Within r2SCAN shifted to the HSE06 gap, trigonal Tl3V5O14 (space group P31m, No. 157) is found to have a RI at 589 nm (polarization ⊥ c) of 2.43 and an index of refraction for c-polarized light (589 nm) of 2.31. Within r2SCAN+U+rVV10 shifted to the HSE06 gap, monoclinic PaTiCl6 (space group C2/m, No. 12) is found to have a b-axis refractive index at 589 nm of 1.85, a refractive index (589 nm, 36° from c) of 1.98 and a refractive index at 589 nm in a direction 53° from the a axis of 2.14. Within r2SCAN+rVV10 shifted to the HSE06 gap, hexagonal Rb2OsO3 (space group P63/m, No. 176) is found to have a RI at 589 nm (polarization ⊥ c) of 1.81 and an index of refraction for c-polarized light (589 nm) of 1.72. rhombohedral TlCaSCl (space group R3m, No. 160) was studied in r2SCAN+rVV10 shifted to the HSE06 gap, where its RI at 589 nm (polarization ⊥ c) equals 2.30 and its index of refraction for c-polarized light (589 nm) equals 2.29. orthorhombic Cr(SH)S (space group Pnma, No. 62) was studied in r2SCAN shifted to the HSE06 gap, where its refractive index na at 589 nm equals 3.37, its b-axis refractive index at 589 nm equals 3.40 and its index of refraction for c-polarized light (589 nm) equals 3.29. monoclinic Sn(SeO3)2 (space group P21/c, No. 14) was studied in r2SCAN shifted to the HSE06 gap, where its refractive index (589 nm, 8° from c) equals 1.77, its b-axis refractive index at 589 nm equals 1.91 and its refractive index n for 589 nm light polarised nearly normal to the b–c plane equals 1.92. Within r2SCAN shifted to the HSE06 gap+SOC, Li3ScI6 (space group C2) is found to have a refractive index at 589 nm nearly normal to the ab plane of 2.17, a refractive index at 589 nm in a direction 5° from the a axis of 2.19 and a b-axis refractive index at 589 nm of 2.20. Within r2SCAN shifted to the HSE06 gap, K2H(BH4) (space group Imm2) is found to have a refractive index na at 589 nm of 1.62, a b-axis refractive index at 589 nm of 1.62 and an index of refraction for c-polarized light (589 nm) of 1.63. orthorhombic BiTa2O6F (space group Imma, No. 74) was studied in r2SCAN shifted to the HSE06 gap, where its refractive index na at 589 nm equals 2.23, its b-axis refractive index at 589 nm equals 2.24 and its index of refraction for c-polarized light (589 nm) equals 2.19. MnV3(PO4)6 (space group P1) was studied in r2SCAN+U shifted to the HSE06 gap, where its n(589 nm) at 7° from the b axis equals 2.33, its refractive index at 589 nm in a direction 40° from the a axis equals 2.41 and its refractive index (589 nm, 55° from c) equals 2.58. Within r2SCAN shifted to the HSE06 gap, monoclinic SrCa2(TeO3)3 (space group P21, No. 4) is found to have a refractive index at 589 nm in a direction 33° from the a axis of 1.83, a refractive index (589 nm, 13° from c) of 1.88 and a b-axis refractive index at 589 nm of 1.91. Within r2SCAN shifted to the HSE06 gap, KCoAu3(CN)6 (space group P312) is found to have a RI at 589 nm (polarization ⊥ c) of 1.95 and an index of refraction for c-polarized light (589 nm) of 2.04. triclinic CsPBr3 (space group P-1, No. 2) was studied in r2SCAN+rVV10 shifted to the HSE06 gap, where its refractive index at 589 nm in a direction 21° from the a axis equals 1.88, its n(589 nm) at 39° from the b axis equals 2.07 and its refractive index (589 nm, 19° from c) equals 2.33. Within r2SCAN shifted to the HSE06 gap, SrCaTi2N4 (space group P4mm) is found to have a RI at 589 nm (polarization ⊥ c) of 3.00 and an index of refraction for c-polarized light (589 nm) of 2.83. Within r2SCAN+U shifted to the HSE06 gap, triclinic CoCr3P6Te2O24 (space group P1, No. 1) is found to have a refractive index at 589 nm in a direction 4° from the a axis of 1.91, a n(589 nm) at 29° from the b axis of 1.93 and a refractive index at 589 nm nearly normal to the ab plane of 2.09. Within r2SCAN+rVV10 shifted to the HSE06 gap, monoclinic Cd(NH3)2Cl2 (space group C2/m, No. 12) is found to have a refractive index at 589 nm in a direction 17° from the a axis of 1.68, a b-axis refractive index at 589 nm of 1.73 and a refractive index (589 nm, 18° from c) of 1.74. Experimentally, Cd(NH3)2Cl2 (Cmm2) has a refractive index of 1.656 (at 589 nm, least principal value, grain immersion in white light). Within r2SCAN+rVV10 shifted to the HSE06 gap, triclinic C8H9BrN2O4 (space group P-1, No. 2) is found to have a n(589 nm) at 32° from the b axis of 1.63, a refractive index (589 nm, 28° from c) of 1.79 and a refractive index at 589 nm in a direction 4° from the a axis of 1.84. rhombohedral Cs3(B12H12)At (space group R-3m, No. 166) was studied in r2SCAN shifted to the HSE06 gap+SOC, where its RI at 589 nm (polarization ⊥ c) equals 1.83 and its index of refraction for c-polarized light (589 nm) equals 1.82. rhombohedral LaOF (space group R-3m) was studied in r2SCAN shifted to the HSE06 gap, where its RI at 589 nm (polarization ⊥ c) equals 1.85 and its index of refraction for c-polarized light (589 nm) equals 1.82. Within r2SCAN shifted to the HSE06 gap, orthorhombic Pb2O3 (space group Pnma, No. 62) is found to have a refractive index na at 589 nm of 3.24, a b-axis refractive index at 589 nm of 2.40 and an index of refraction for c-polarized light (589 nm) of 2.90. Within r2SCAN shifted to the HSE06 gap, orthorhombic K2MgCuH5 (space group Cmc21, No. 36) is found to have a refractive index na at 589 nm of 2.05, a b-axis refractive index at 589 nm of 1.86 and an index of refraction for c-polarized light (589 nm) of 1.85. tetragonal NaPb (space group I41/acd, No. 142) was studied in r2SCAN shifted to the HSE06 gap, where its RI at 589 nm (polarization ⊥ c) equals 2.45 and its index of refraction for c-polarized light (589 nm) equals 2.12. Within r2SCAN+rVV10 shifted to the HSE06 gap, CsCrP2OS6 (space group C2) is found to have a refractive index (589 nm, 29° from c) of 2.24, a b-axis refractive index at 589 nm of 2.37 and a refractive index at 589 nm in a direction 22° from the a axis of 2.74. monoclinic Tl3Y2PuS6 (space group C2/m, No. 12) was studied in r2SCAN+rVV10 shifted to the HSE06 gap, where its n(589 nm) at 38° from the b axis equals 2.61, its refractive index at 589 nm in a direction 42° from the a axis equals 2.62 and its refractive index (589 nm, 38° from c) equals 2.62.